Simulation summary

VP2 (vanadium diphosphide) (space group C2/m, no. 12)
functional: r2SCAN+rVV10
volume: 13.5 A^3/atom

TlIrO3 (space group R-3, no. 148)
functional: r2SCAN, from the optical spectrum
intraband plasma frequency: 1.06 eV

NaAg6Te4 (space group I4/mmm, no. 139)
functional: r2SCAN+rVV10
volume: 25.3 A^3/atom

CuAl2-type AgIn2
functional: DFT-r2SCAN
theoretical electronic band gap: 0.00 eV
experimental value: band gap 0 eV (C16, a metal, no gap)

α-lithium aluminum oxide (space group R-3m, no. 166)
functional: DFT-r2SCAN
volume: 8.0 A^3/atom
experimental value: LiAlO2 (P41212): volume 10.52 Å³/atom (diffraction)

ThRh2B2 (space group I4/mmm)
functional: DFT-PBEsol
volume: 14.2 A^3/atom

BaSr4O5 (space group I4/mmm, no. 139)
functional: r2SCAN+rVV10 with independent particles and HSE06's gap, at 589 nm
double refraction at 589 nm (if that is longer than the direct-gap wavelength): 0.002
refractive index at 589 nm (for photon energies below the direct gap): 1.89

LiAuAl2 (space group Fm-3m, no. 225)
functional: DFT-r2SCAN
volume: 14.9 A^3/atom

CuTi2N3 (space group R-3m, no. 166)
functional: DFT-r2SCAN
highest Γ-point phonon frequency without LO–TO splitting: 754 1/cm
wavenumber of the softest optical phonon: 96 1/cm
root-mean-square vibrational frequency: 393 1/cm

LuSF (space group P4/nmm, no. 129)
functional: DFT-HSE06
theoretical minimum vertical gap between the valence and conduction bands: 2.33 eV

SrMgGe2O6 (space group R3)
functional: DFT-HSE06
volume: 11.0 A^3/atom

KCuS (space group Pnma, no. 62)
functional: DFT-HSE06
theoretical minimum vertical gap between the valence and conduction bands: 3.00 eV

NaSnS (space group P-3m1, no. 164)
functional: r2SCAN with spin-orbit coupling
electronic band gap (r2SCAN meta-GGA, SOC included): 0.14 eV
topologically nontrivial band gap (r2SCAN): 0.14 eV

LuAsO4 (space group I41/a)
functional: r2SCAN, averaged at 300 K
avg. m_h*: 3.38 m_e

KClO2 (potassium chlorite) (space group Cmcm, no. 63)
functional: r2SCAN+rVV10
theoretical electronic band gap: 2.51 eV

Ca3P2 (calcium phosphide) (space group Pnma, no. 62)
functional: r2SCAN+rVV10
ε_s: 17.0

half-Heusler ScPtSb, element: Sb
functional: PBEsol, harmonic
lowest zone-centre optic phonon wavenumber calculated with PBEsol (negative when imaginary): 158 1/cm
PBEsol wavenumber of the highest mode at q = 0 with no LO-TO correction: 228 1/cm
minimum phonon wavenumber over wave vectors that double the unit cell (DFT-PBEsol, negative when imaginary): 74 1/cm
most negative imaginary-mode wavenumber calculated with the PBEsol functional (0 if none): 0 1/cm
maximum phonon frequency (PBEsol): 265 1/cm
centroid of the PBEsol phonon density of states: 160 1/cm

Zr2Te3Cl8 (space group C2, no. 5)
functional: HSE06+D3
E_form: -1.48 eV per atom

Cd(SeCN)2 (cadmium selenocyanate) (space group P21/c, no. 14)
functional: an optimally tuned hybrid with spin-orbit coupling
theoretical electronic band gap: 5.29 eV

Ti2B2C (space group P63/mmc)
functional: DFT-PBEsol
volume: 9.0 A^3/atom

antifluorite diiridium phosphide
functional: DFT-r2SCAN
E_form: -0.47 eV per atom

SrSmO(BO3) (space group P-6m2, no. 187)
functional: DFT-r2SCAN
volume: 14.1 A^3/atom

MgNiGa5 (space group P4/mmm, no. 123)
functional: r2SCAN, for the best-conducting or the mean polarisation
lowest plasmon excitation energy (polarization-averaged or polarized along the best-conducting direction): 14.29 eV

AgI2 (space group P21/c)
functional: r2SCAN+rVV10 with independent particles and HSE06's gap
ε_∞ (IPA): 6.92
spread of the absorption onset energy E_onset between polarisations: 0.18 eV
photovoltaic efficiency limit for an absorber thickness of 500 nm: 16.3 %

HfAsNBr2 (space group P21/m, no. 11)
functional: DFT-HSE06
theoretical electronic band gap: 1.39 eV

KBeBr2Cl (space group C2/m, no. 12)
functional: DFT-r2SCAN
high-frequency dielectric constant: 2.69

BaCu4As2 (space group R-3m)
functional: DFT-r2SCAN
ρ: 7.18 g/cm3
formation energy with respect to competing phases: 47 meV atom⁻¹
cohesive energy (E_coh): 3.73 eV per atom
density of states at the Fermi level: 0.22 per eV per atom

AlB2 (aluminum diboride) (space group I41/amd, no. 141)
functional: DFT-r2SCAN
E_form: 0.10 eV per atom
experimental value: AlB2 (P6/mmm): formation enthalpy -16 kcal/mol (298 K)

K2HgSe2 (space group Pbam)
functional: r2SCAN+rVV10
ρ: 4.57 g/cm3
formation energy with respect to competing phases: -25 meV atom⁻¹
cohesive energy (E_coh): 2.59 eV per atom

KI3 (space group C2/m)
functional: rev-vdW-DF2
E_form: -0.74 eV per atom
experimental value: KI3 (phase not stated): formation enthalpy -320.5 kJ/mol (298 K)

Mg2InSbO6 (space group R3)
functional: DFT-r2SCAN
conduction-band density of states effective mass: 0.33 m_e
electron effective mass in the lightest direction: 0.33 m_e
effective electron mass m_n* in the direction of largest mass: 0.34 m_e
vertical energy gap from the conduction band edge to the next band up: 3.97 eV
DOS effective mass m_d* for holes: 13.32 m_e
m_h* along the lightest direction: 3.01 m_e

PON (phosphorus oxynitride) (space group Pnma, no. 62)
functional: DFT-PBEsol
E_form: -1.19 eV per atom
experimental value: PON (alloy, I-42d): formation enthalpy -371.7 kJ/mol (298 K, high-temperature solution calorimetry in sodium molybdate melt)